Calculated properties

At the DFT (PBEsol) level, CaYGeH (P-6m2) shows a volume of 21.6 Å³ per atom.

According to DFT-LDA, A7 elemental antimony (under an applied pressure of 0.5 GPa) has a volume of 29.5 Å³ per atom. Experimentally, Sb (R-3m) at ambient pressure has a volume of 30.20 Å³/atom (diffraction).

At the DFT-LDA level, TiAl<sub>2</sub> (P-3m1) shows a volume of 15.7 Å³ per atom. Experiment gives TiAl2 (Cmmm) a volume of 16.09 Å³/atom (diffraction).

At the r2SCAN meta-GGA level, alpha-scandium (under an applied pressure of 1.5 GPa) shows a volume of 24.3 Å³ per atom. As measured, Sc (P63/mmc) at ambient pressure has a volume of 24.97 Å³/atom (diffraction).

At the DFT (PBEsol) level, Mo3Au (Fm-3m) shows a volume of 15.8 Å³ per atom.

According to DFT (PBE), molybdenum (Mo) (under an applied pressure of 5 GPa) has a volume of 15.5 Å³ per atom. Experimentally, Mo (Im-3m) at ambient pressure has a volume of 15.58 Å³/atom (diffraction).

According to DFT (PBEsol), β-trilithium nitride (P6<sub>3</sub>/mmc) has a volume of 8.4 Å³ per atom. Experiment gives Li3N (P6/mmm) a volume of 11.36 Å³/atom (diffraction).

According to DFT-LDA, ordered Sc<sub>0.5</sub>In<sub>0.5</sub>N (P-4m2) has a volume of 14.5 Å³ per atom.

At the PET-OMAD-S (machine-learned potential) level, ordered PbSe<sub>0.75</sub>S<sub>0.25</sub> (Pm-3m) shows a volume of 27.8 Å³ per atom.

At the r2SCAN meta-GGA level, Li<sub>3</sub>Zn<sub>2</sub> (R-3m) shows a volume of 14.9 Å³ per atom.

According to DFT-LDA, titanium(III) nitride (TiN) has a volume of 9.1 Å³ per atom. In experiments on it, the volume is 9.51 Å³/atom (diffraction).

According to PET-OMat-S (machine-learned potential), K2PdC2 (P-3m1) has a volume of 24.7 Å³ per atom.

At the DFT (PBE) level, rock-salt CsF (Fm-3m) shows a volume of 28.5 Å³ per atom. As measured, CsF (Fm-3m) has a volume of 27.11 Å³/atom (diffraction).

According to AM05, zinc-blende CdS (F-43m) has a volume of 25.3 Å³ per atom. In experiments on it, the volume is 24.81 Å³/atom (diffraction).

According to GFN1-xTB (tight binding), anatase titanium(IV) oxide (I4<sub>1</sub>/amd) (under an applied pressure of 2.5 GPa) has a volume of 10.0 Å³ per atom. Measurements on TiO2 (I41/amd) at ambient pressure find a volume of 12.01 Å³/atom (diffraction).

At the DFT (PBE) level, antifluorite dimagnesium silicide (-0.75% uniaxial deformation along [110]) shows a volume of 21.3 Å³ per atom. In the lab, unstrained Mg2Si (Fm-3m) shows a volume of 21.34 Å³/atom (diffraction).

At the DFT (PBEsol) level, wurtzite ZnS (P63mc) (+3% biaxial strain in the (0001) plane) shows a volume of 20.0 Å³ per atom. In experiments on unstrained ZnS (P63mc), the volume is 19.81 Å³/atom (diffraction).

According to MACE-MPA-0 (machine-learned potential), NaCl-type scandium monophosphide (under an applied pressure of 8 GPa) has a volume of 17.5 Å³ per atom. In experiments on ScP (Fm-3m) at ambient pressure, the volume is 18.74 Å³/atom (diffraction).

According to DFT (PBEsol), zinc-blende AlAs (F-43m) (+2% biaxial strain in the (111) plane) has a volume of 23.6 Å³ per atom. When unstrained AlAs (F-43m) is measured, the volume is 22.67 Å³/atom (diffraction).

At the non-SCC DFTB (tight binding) level, alpha-quartz silicon(IV) oxide (P3<sub>1</sub>21) ((0001)-plane biaxial strain: -0.5%) shows a volume of 12.2 Å³ per atom. When unstrained SiO2 (P3221) is measured, the volume is 12.56 Å³/atom (298 K, diffraction).

At the DFT (PBEsol) level, K<sub>4</sub>BeP<sub>2</sub> (R-3m) shows a volume of 31.3 Å³ per atom. Experimentally, it has a volume of 32.36 Å³/atom (diffraction).

According to r2SCAN meta-GGA, LaRuGa (P4/nmm) has a volume of 23.0 Å³ per atom.

At the DFT-LDA level, alpha-potassium acid fluoride (under an applied pressure of 4 GPa) shows a volume of 11.1 Å³ per atom. Experimentally, KHF2 (I4/mcm) at ambient pressure has a volume of 13.68 Å³/atom (diffraction).

According to DFT (PBEsol), cubic Laves phase Pt<sub>2</sub>La has a volume of 19.3 Å³ per atom. Experiment gives it a volume of 19.43 Å³/atom (diffraction).